Simulation summary

Task: estimate the HSE06 hybrid DFT result for Au2PdCuIn2 (P-4m2) (remark: without LO-TO splitting).
Answer: highest zone-center phonon frequency 166 cm-1

Q: What does DFT-LDA give for BiTlTe2 (R3m) (remark: without LO-TO splitting)?
A: The highest zone-center phonon frequency is 118 cm-1.

Task: estimate the HSEsol result for Co2GaGe (Fm-3m) (+4.5% biaxial strain in the (001) plane).
Answer: density of states within about 0.2 eV of the Fermi level 0.262 states/eV per atom, spin polarisation near the Fermi level -18.34 %, largest spin moment on one atom 1.088 μB, energy relative to the unstrained cell 38.66 meV/atom and mean in-plane stress, positive in tension 11.44 GPa

Task: estimate the r2SCAN+rVV10 result for Pd2AgSn (P4/mmm).
Answer: volume 16.8 Å³/atom

Q: What does r2SCAN meta-GGA give for Hg3BeTeS3 (R3m) (-2.4% uniaxial deformation along [1-100], cell otherwise fixed)?
A: The energy relative to the unstrained cell is 3.501 meV/atom and the uniaxial stress, positive in tension is -1.911 GPa.

Task: estimate the PBEsol+SOC result for Ni2SiO4 (Fd-3m).
Answer: net magnetic moment 0.57 μB/atom

Q: What does DFT (PBEsol) give for Sr (Im-3m)?
A: The bulk modulus is 13 GPa.
When Sr (fcc, Fm-3m) is measured, the bulk modulus is 11.61 GPa (298 K, annealed).

Task: estimate the PET-MAD-S 1.6 (machine-learned potential) result for ZnCaGeSe4 (I-4).
Answer: formation energy -0.97 eV/atom

Q: What does HSE06 hybrid DFT give for Zn4Si (I-42m) (on the lattice of Au4Si)?
A: The lowest optical phonon at the zone centre (negative if imaginary) is -31.07 cm⁻¹.

Task: estimate the M06-SX result for B8 AlAs.
Answer: density of states within about 0.2 eV of the Fermi level 0.118 states/eV per atom

Q: What does optPBE-vdW give for PbCdF6 (R-3)?
A: The formation energy is -2.14 eV/atom.

Q: What does DFT (PBEsol) give for NaMgAs (F-43m)?
A: The lowest optical phonon at the zone centre (negative if imaginary) is 206.4 cm⁻¹, the mean lattice thermal conductivity at 300 K is 4.931 W/(m K) and the mean lattice thermal conductivity at 300 K with a single isotope of each element is 4.967 W/(m K).

Task: estimate the r2SCAN+D3(BJ) result for Be3CdS3Se (Pmm2).
Answer: static dielectric constant 8.2

Q: What does DFT (PBEsol) give for Al2GaMgSr (Imm2)?
A: The phonon-limited resistivity at 300 K is 15.9 μΩ cm.

Task: estimate the PET-OMAD-S (machine-learned potential) result for KAsTe2 (R3m).
Answer: shear modulus (Hill average) 14.26 GPa, Young's modulus (Hill average) 36.98 GPa, elastic constant C11 47.66 GPa, elastic constant C12 23.39 GPa, elastic constant C13 19.85 GPa and elastic constant C33 51.85 GPa

Q: What does TM give for MnP-type PdSi (biaxial ε∥ = -1%, (001) plane)?
A: The volume is 14.3 Å³/atom.
Experiment gives unstrained PdSi (Pnma) a volume of 14.65 Å³/atom (diffraction).